{"compound": "LiBSeTe", "space_group": "Pmm2", "method": "LAK", "remark": "doubtful: it includes the strain energy of another functional's geometry", "E_form [eV atom⁻¹]": -0.26}
{"compound": "2H-tungsten(IV) sulfide", "method": "rVV10", "mean atomic volume [Å3/atom]": 18.6, "lab value": "volume = 17.68 Å³/atom (diffraction)"}
{"compound": "CdZn3S2Te2", "space_group": "Cmm2", "system": "ε_[001] = +1.5%, uniaxial", "method": "PBEsol", "electron effective mass m* [mₑ]": 0.10}
{"compound": "Ba2TiRuO6", "space_group": "P4/mmm", "system": "-1.5% biaxial (001) strain at constant perpendicular cell length", "method": "WC", "calculated E_g [eV]": 0.00}
{"compound": "bismuth iron oxide", "space_group": "R3m", "method": "vdW-DF-C09", "net magnetization [μ_B/atom]": 0.64, "lab value": "BiFeO3 (perovskite): saturation moment per atom = 0.01 μB (in a saturating field, 5 K, weak ferromagnetism of canted antiferromagnet, epitaxial film, SQUID magnetometry)"}
{"compound": "Zn2SnGeN4", "space_group": "Pc", "system": "-1.5% (010) biaxial strain", "method": "HSE03", "calculated E_g [eV]": 1.75}
{"compound": "RuCu4Al10", "space_group": "R-3m", "system": "+1.6% (0001) biaxial strain", "method": "MACE-MPA-0 (machine-learned potential)", "mean atomic volume [Å3/atom]": 16.7}
{"compound": "KFeTe2", "space_group": "C2/c", "system": "-1.5% (010) biaxial strain", "method": "PBE", "net magnetization [μ_B/atom]": 0.00}
{"compound": "LiPtGa2", "space_group": "Fm-3m", "method": "vdW-DF2", "E_form [eV atom⁻¹]": -0.49}
{"compound": "PbHfO3", "space_group": "P4mm", "method": "PBE+rVV10L", "energy difference ΔE with respect to the Pm-3m phase [meV/atom]": -19.13}
{"compound": "NbZrO4", "space_group": "P-4m2", "method": "MACE-MPA-0 (machine-learned potential)", "C11 [GPa]": 314.8, "C12 [GPa]": 225.0, "C13 [GPa]": 83.54, "C33 [GPa]": 280.6, "C44 [GPa]": -35.87}
{"compound": "manganese mononitride", "space_group": "P6_3/mmc", "method": "PBE", "remark": "not the ground state", "density of states N(E) averaged over approximately E_F ± 0.2 eV [states/eV per atom]": 0.766, "mean Fermi speed [10⁵ m/s]": 2.357, "electron spin polarization in an energy window around E_F [%]": -16.61, "largest single-site spin moment (m_max) [Bohr magnetons]": 2.105, "E − E_WZ [meV/atom]": -20.58, "lab value": "MnN (θ, tetragonally distorted rocksalt, I4/mmm): ordered moment = 3.3 μB (for Mn, 298 K, neutron powder diffraction)"}
{"compound": "Al3B5As8", "space_group": "Pm", "method": "PBE+D3(BJ)", "density of states N(E) averaged over approximately E_F ± 0.4 eV [states/eV per atom]": 0.239}
{"compound": "Hg2ClI", "space_group": "I4mm", "method": "PBEsol", "mean atomic volume [Å3/atom]": 31.1}
{"compound": "WVS4", "system": "sheet, -1.5% biaxial strain in its plane", "method": "PBEsol", "density of states N(E) averaged over approximately E_F ± 0.2 eV [states/eV per atom]": 0.557, "energy relative to the unstrained structure [meV/atom]": 7.353, "mean in-plane 2D stress (positive = tensile) [N/m]": -2.419}
{"compound": "Ga2AlSb3", "space_group": "P3m1", "method": "GW (G0W0 from PBEsol)", "calculated E_g [eV]": 0.84}
{"compound": "Mo2Ru2CN3", "space_group": "P3m1", "method": "PBE", "density of states N(E) averaged over approximately E_F ± 0.2 eV [states/eV per atom]": 0.835}
{"compound": "In3GaSe2S2", "space_group": "P3m1", "system": "+3% (0001) biaxial strain", "method": "PBE+D3(BJ)", "calculated E_g [eV]": 0.25}
{"compound": "Ga2AlBi3", "space_group": "I-4m2", "method": "r2SCAN", "remark": "doubtful", "density of states N(E) averaged over approximately E_F ± 0.2 eV [states/eV per atom]": 0.029}
{"compound": "rutile tin(IV) oxide", "system": "pressurized to 5 GPa", "method": "rigid-ion Morse (force field)", "C44 [GPa]": 130.6, "lab value": "SnO2 (P42/mnm) at ambient pressure: C44 = 103 GPa (single crystal, ultrasonic pulse superposition)"}
{"compound": "Na2NiVF7", "space_group": "Imma", "method": "PBE+U", "net magnetization [μ_B/atom]": 0.00}
{"compound": "SnPtS4", "space_group": "P-3m1", "method": "LDA", "directional harmonic mean hole mass ⟨1/m_h*⟩⁻¹ [mₑ]": 1.414}
{"compound": "ScNi6C2Te2", "space_group": "Pm", "system": "+1.2% (100) biaxial strain", "method": "PBEsol", "density of states N(E) averaged over approximately E_F ± 0.4 eV [states/eV per atom]": 0.564, "energy relative to the unstrained structure [meV/atom]": 1.572, "average in-plane stress (σ_xx + σ_yy)/2 (tensile > 0) [GPa]": 1.427}
{"compound": "NiCoIn", "space_group": "P6_3/mmc", "method": "PBE", "net magnetization [μ_B/atom]": 0.31}